Computed values

TiGe3O8 [C222, no. 21]; r2SCAN; density: 5.093 g/cm3; mean distance to the closest neighbouring atom: 1.893 Å; lattice parameter a: 5.259 Å; lattice constant b: 9.286 Å; unit cell dimension c: 5.258 Å; average bond length from Ti to its 6 closest atoms: 1.943 Å
Ga2AsBi [I-42d, no. 122]; PET-OMAD-S (machine-learned potential); shear modulus (VRH average): 27.14 GPa; E_VRH: 68.84 GPa; elastic stiffness c11: 74.52 GPa; elastic stiffness c12: 37.20 GPa; elastic stiffness c13: 37.66 GPa; elastic stiffness c33: 71.66 GPa
MnMgC2O6 [R-3, no. 148]; PBEsol; computed energy gap: 2.20 eV
Ag3In2GaTe6 [C2, no. 5]; r2SCAN; atomic volume: 32.9 Å³/atom
WFe2Ni [I4/mmm, no. 139]; r2SCAN; net magnetization: 0.88 μB/atom
Ti3AlC [Pm-3m]; PET-MAD-S 1.6 (machine-learned potential) (remark: without LO-TO splitting); highest optical phonon frequency at Γ: 670 cm⁻¹
bcc tantalum, ε_[001] = +2%, uniaxial; PET-OMat-S (machine-learned potential); total energy per atom referenced to zero strain: 1.855 meV atom⁻¹; uniaxial stress (tension positive): 1.718 GPa
NaGaSeTe [I2_12_12_1, no. 24]; SCAN+rVV10 (remark: doubtful: it includes the strain energy of another functional's geometry); E_f: -0.78 eV/atom
NaLi5Br2I4 [Cmmm, no. 65]; r2SCAN; density: 3.815 g/cm3; mean distance to the closest neighbouring atom: 2.829 Å; lattice parameter a: 5.920 Å; lattice constant b: 18.05 Å; unit cell dimension c: 5.907 Å; average bond length from Na to its 6 closest atoms: 2.996 Å
NbWSi [Pnma, no. 62], cell parameters taken from HfWSi; r2SCAN (remark: without LO-TO splitting); highest optical phonon frequency at Γ: 415 cm⁻¹
chalcopyrite cadmium germanium arsenide, ε_[110] = -1.5%, uniaxial; B1WC; computed lowest direct band-gap energy E_dir: 0.500 eV; vs observed: unstrained CdGeAs2 (I-42d): band gap = 0.53 eV
Au2SnGeTe4 [Fmm2]; r²SCAN+D3(BJ); average DOS within approximately ±0.2 eV of the Fermi level: 0.129 states/eV per atom
ordered Sr0.5Ca0.5Br2 [Cmmm, no. 65]; PBEsol; atomic volume: 35.3 Å³/atom
PdNiIn2 [Fm-3m]; PBEsol; atomic volume: 16.1 Å³/atom
Mg2ScPd2 [C2/m, no. 12], +1.6% axial strain along [001] at fixed cross-section; r2SCAN; min. optical phonon freq. at Γ (imag. as negative): 81.15 cm⁻¹
YPt2Zn [P4/mmm, no. 123]; MS2; E_f: -0.77 eV/atom
Mg4MoTeO10 [Amm2, no. 38]; rSCAN; electron band mass: 3.15 m_e
Mg3Nb2O8 [R-3m]; SevenNet-l3i5 (machine-learned potential); atomic volume: 12.4 Å³/atom
ordered Cs0.25Rb0.5K0.25H [P4/mmm, no. 123]; N12; computed lowest direct band-gap energy E_dir: 2.263 eV
YPt2Cu [I4/mmm]; r2SCAN; average DOS within approximately ±0.2 eV of the Fermi level: 0.300 states/eV per atom; Fermi velocity averaged over the Fermi surface: 7.012 10⁵ m/s; direction-averaged ωp: 5.055 eV; ħω_p,ab: 5.074 eV; free-carrier plasma energy in the c direction: 5.017 eV; (ρλ)_avg over directions: 14.91 10⁻¹⁶ Ω m²
Nb4VMo [P-3m1]; PBEsol; min. optical phonon freq. at Γ (imag. as negative): 143.7 cm⁻¹; 300 K lattice-scattering resistivity in the basal plane: 21.52 μΩ-cm; ρph(300 K) along c: 20.61 μΩ-cm; electron-phonon coupling constant λ: 0.898; mean free path of electrons at 300 K: 3.118 nm
Cr2Co [Fd-3m, no. 227], -1.5% (111) biaxial strain, out-of-plane dimension fixed; LDA; computed energy gap: 0.00 eV
rock-salt lanthanum monoxide [Fm-3m, no. 225], biaxial ε∥ = -1.5%, (001) plane; r2SCAN; density: 7.706 g/cm3; mean distance to the closest neighbouring atom: 2.536 Å; minimum distance from O to its nearest neighbors: 2.536 Å; distance from oxygen to the furthest atom in its first coordination sphere: 2.596 Å; (001) out-of-plane strain: 0.827 %
Sn2PtSe3S3 [P1, no. 1]; r²SCAN+rVV10; density: 5.968 g/cm3; mean distance to the closest neighbouring atom: 2.472 Å; lattice parameter a: 6.019 Å; lattice constant b: 6.386 Å; unit cell dimension c: 6.396 Å; average bond length from Se to its 3 closest atoms: 2.634 Å
BiS2 [P-1]; PET-OMAD-S (machine-learned potential); atomic volume: 25.8 Å³/atom
barium stannate [Cmcm, no. 63]; PET-OMAD-S (machine-learned potential); bulk modulus B: 124 GPa; vs observed: BaSnO3 (cubic perovskite, Pm-3m): bulk modulus = 176 GPa (powder, 300 K, high-pressure synchrotron x-ray diffraction)
Fr2AgAsCl6 [Fm-3m, no. 225], +2.4% (001) biaxial strain, out-of-plane dimension fixed; HSE06; computed energy gap: 2.20 eV
LaAl2In3Te6 [Cm, no. 8]; PET-OMat-S (machine-learned potential); polycrystalline shear wave velocity: 1.472 km/s; θD from the mean sound velocity: 154.1 K
BiSbAlS4Br [Cm, no. 8]; HSE06+D3(BJ); computed energy gap: 2.17 eV
La2H2Te2SeS [Pm, no. 6]; HSE06; E_f: -1.23 eV/atom
Al5P3As2 [Imm2]; PBEsol; E_f: -0.52 eV/atom
Ti2Pd3 [C2/m]; HSE06 (remark: doubtful: it relaxed to a cell whose proportions differ from the given one's by over 8%); atomic volume: 15.2 Å³/atom; vs observed: Ti2Pd3 (Cmcm): volume = 15.33 Å³/atom (diffraction)